First-principles data

| compound | symmetry | system | functional | remark | result | experiment |
|---|---|---|---|---|---|---|
| ordered Cd0.8Zn0.2Se | Cm, monoclinic | - | DFT-PBEsol | - | volume 26.8 A^3/atom | - |
| ordered In0.5Ga0.5P0.75As0.25 | Amm2, orthorhombic | - | PET-OMat-S (machine-learned potential) | - | K_0 61 GPa | - |
| TiO2 | I4/mmm | - | DFT-PBE | - | calculated widest DOS gap near the Fermi level E_F 1.607 eV; calculated ε(lowest unoccupied) − ε(highest occupied) 1.607 eV | TiO2 (phase not stated): band gap 3.0 eV (298 K) |
| In2GaSb3 | Pm, monoclinic | - | DFT-r2SCAN | - | ΔE_f -0.22 eV/atom | - |
| L10 NiCu | P4/mmm | (110) surface, 3.4 Å film | PET-OMat-S (machine-learned potential) | - | specific surface energy 2.01 J/m² | - |
| Cs4RbF5 | C2/m | - | DFT-PBE | doubtful | hole eff. mass (directional harmonic avg.) 2.829 m_e | - |
| ordered Al0.25In0.75As0.5Sb0.5 | Fmm2, orthorhombic | - | DFT-PBE | - | volume 31.5 A^3/atom | - |
| In5AlN6 | P3m1, trigonal | - | PBE0 | - | calculated widest DOS gap near the Fermi level E_F 1.772 eV; calculated ε(lowest unoccupied) − ε(highest occupied) 1.772 eV | - |
| rock-salt magnesia | - | (001)-oriented surface, 8.5 Å slab | DFT-HSE06 | - | valence band maximum below the vacuum level 6.37 eV | MgO (Fm-3m): ionisation energy 6.7 eV (MIES) |
| rutile vanadium(IV) oxide | P4_2/mnm, tetragonal | (001)-oriented surface, 7.0 Å slab | DFT-r2SCAN | - | work function φ 5.06 eV | VO2 (P21/c): work function 4.81 eV |
| Cd6S3TeSe2 | P31m, trigonal | (10-10)-oriented surface, 19.5 Å slab | CHGNet 0.3.0 (machine-learned potential) | - | specific surface energy 0.15 J/m² | - |
| ordered Ga0.75Al0.25N | P3m1, trigonal | - | HSE06@PBE | - | calculated band-gap energy 3.39 eV | Ga0.75Al0.25N (alloy, P63mc): band gap 3.95 eV (film, 106 nm, 300 K, spectroscopic ellipsometry) |
| CsCl | Pm-3m | (110) surface, 14.0 Å film | HSE06@PBE | - | calculated minimum vertical band gap 5.734 eV | bulk CsCl (Pm-3m): band gap 8.1 eV |
| Si2CGe | R3m | Sb substituting for Si (3-fold site), 12.5% Sb | DFT (LDA) | - | DOS within ~0.4 eV of E_F 0.188 states/eV per atom | - |
| wurtzite carborundum | - | (10-10)-oriented surface, 21.4 Å layer with hydrogen surface passivation | HSE06@PBE | - | valence band maximum below the vacuum level 5.50 eV | - |
| Ge2N2O | Cmc2_1, orthorhombic | (010)-oriented surface, 11.6 Å slab | MACE-MPA-0+D3(BJ) (machine-learned potential) | - | specific surface energy 1.68 J/m² | - |
| hexagonal tungsten silicide | P6_422, hexagonal | (0001)-oriented surface, 8.9 Å slab | PET-OMat-S (machine-learned potential) | - | specific surface energy 1.66 J/m² | - |
| TaP | I41md | - | DFT (LDA) | - | calculated ε(lowest unoccupied) − ε(highest occupied) 0.000 eV | - |
| Nb2SC MAX phase | - | (11-20)-oriented surface, 4.9 Å slab | DFT-PBEsol | - | work function φ 3.95 eV | - |
| BiNbC2 | R3m, rhombohedral | atomically thin sheet, 1-layer slab | HSE06@PBE | - | calculated minimum vertical band gap 2.350 eV | - |
| ordered AlSe0.5S0.5 | P-6m2, hexagonal | point defect S(i)[0], +1.5% biaxial epitaxial strain on (0001) (ordered-phase indexing), 32-atom simulation cell | HSEsol | - | calculated widest DOS gap near the Fermi level E_F 1.846 eV; calculated ε(lowest unoccupied) − ε(highest occupied) 1.846 eV | - |
| ordered Hf0.5Ti0.5GeSi | F222, orthorhombic | - | DFT-r2SCAN | - | DOS within ~0.4 eV of E_F 0.333 states/eV per atom | - |
| Hf2Si2PI | P4mm | neutral P vacancy, 24-atom cell | DFT-PBE | - | DOS within ~0.4 eV of E_F 0.376 states/eV per atom | - |
| ordered Mg0.5Cd0.5S | P4/mmm, tetragonal | - | SevenNet-l3i5 (machine-learned potential) | - | ΔE_f -0.93 eV/atom | - |